Calculated properties

| compound | symmetry | case | functional | remark | result | expt. |
|---|---|---|---|---|---|---|
| Li10Ti3Si2O15 | No. 36 | - | r²SCAN | - | volume 10 Å3/atom | - |
| MnSe | P63mc | - | r2SCAN+rVV10 | - | volume 25 Å3/atom | volume = 24.70 Å³/atom (diffraction) |
| brownmillerite Sr2Co2O5 | No. 46 | - | r²SCAN | the magnetic order is undecided | largest local moment 2.67 Bohr magnetons; net magnetization 0.09 T; abs(P(E_F)) 58 %; lowest energy among non-FM spin configurations, referenced to FM -71 meV per magnetic atom | ordered moment = 3.12 μB (for Co, give or take 0.13, the larger of two, on the octahedral site, at 10 K, by neutron diffraction, on a powder) |
| Sc3NiC4 | No. 71 | - | GGA-PBE | - | formation energy per atom -0.4 eV atom⁻¹ | - |
| K2TiS3 | No. 38 | - | r²SCAN | - | net magnetic moment μ 0.0 μB per atom | - |
| Cs2P3 | No. 69 | - | r2SCAN+rVV10 | - | mass density 3.40 g/cm^3; energy above the convex hull of competing phases -60 meV per atom; cohesive energy (E_coh) 3.07 eV atom⁻¹ | - |
| ScW3Re2B4 | No. 47 | - | r²SCAN | - | shear modulus 188 GPa; E 471 GPa | - |
| LaScAs | No. 139 | - | r2SCAN+rVV10 | - | formation energy per atom -1.2 eV atom⁻¹ | - |
| Tl2Si(BO3)2 | No. 166 | - | r²SCAN | - | calculated minimum direct band gap 3.02 eV | - |
| IrIBr2 | C2/m | - | r2SCAN+rVV10 | - | formation energy per atom -0.3 eV atom⁻¹ | - |
| BaMn2(PO4)2 | No. 1 | - | r²SCAN | - | net magnetic moment μ 0.0 μB per atom | - |
| Cd2P2Se6 | R-3 | - | HSE06 | - | calculated minimum direct band gap 2.43 eV | - |
| Ti5CuSb3 | No. 193 | - | r²SCAN | - | net magnetic moment μ 0.0 μB per atom | - |
| K4CrAgAs3 | No. 11 | - | r2SCAN+rVV10 | - | largest local moment 3.29 Bohr magnetons; net magnetization 0.00 T; lowest energy among non-FM spin configurations, referenced to FM -136 meV per magnetic atom | - |
| K6Cu6AlF21 | R-3 | - | r²SCAN | - | volume 13 Å3/atom | - |
| LiSbO2 | No. 15 | - | r2SCAN+rVV10 | - | volume 15 Å3/atom | - |
| NaBa2CuO4 | No. 139 | compare: mixture | GGA-PBEsol | - | PBEsol equilibrium volume 15.63 Å3/atom; E_f (PBEsol) -1.871 eV atom⁻¹ | - |
| USi2B2 | No. 139 | - | r²SCAN | - | net magnetic moment μ 0.6 μB per atom | - |
| SrCaSiO4 | No. 62 | - | r²SCAN | - | calculated E_g 4.6 eV | - |
| Na2HfI6 | No. 87 | - | r2SCAN+rVV10 | - | net magnetic moment μ 0.0 μB per atom | - |
| TlPaS3 | No. 227 | - | r2SCAN+rVV10 | - | mass density 5.72 g/cm^3; energy above the convex hull of competing phases 97 meV per atom; cohesive energy (E_coh) 4.98 eV atom⁻¹ | - |
| K3ZnP2H | No. 8 | start: HSE06 | derived from G0W0@HSE06 | - | G0W0 correction to the HSE06 band gap 0.93 eV | - |
| Cs3Rb2Ca2Cl9 | No. 139 | - | r2SCAN+rVV10 | - | net magnetic moment μ 0.0 μB per atom | - |
| ThCr2Si2 | I4/mmm | - | GGA-PBE | - | largest local moment 2.29 Bohr magnetons; net magnetization 0.00 T; abs(P(E_F)) 0.0 %; lowest energy among non-FM spin configurations, referenced to FM -158 meV per magnetic atom | ordered moment = 1.2 μB (for Cr, give or take 0.15, at 1.5 K, by neutron diffraction, on a powder) |